At the DFT (r2SCAN) level, HfSiO4 [I41/amd] shows a low-frequency dielectric constant of 11.6. Measurements on HfSiO4 (I41/amd) find a static permittivity of 9.71 (powder, LCR meter at 1 MHz). At the DFT (r2SCAN) level, BaSr2CaCu2 [R3m] shows a density of 3.42 g cm⁻³ and an atomization energy per atom of 2.63 eV atom⁻¹. According to DFT (r2SCAN), hexagonal ThMoPd6 [P6_3/mmc, no. 194] has a largest atom-resolved magnetic moment of 2.12 μB, a μ_0M_s of 0.22 T, a magnitude of the spin polarization at the Fermi level of 76 % and an energy change from FM to the most stable non-FM ordering of 55.8 meV per magnetic atom. At the DD-r2SCANH with spin-orbit coupling level, rhombohedral Li2SnBr6 [R-3, no. 148] shows a difference between the lowest direct and fundamental band gaps (E_dir − Eg) in DD-r2SCANH of 0.00 eV.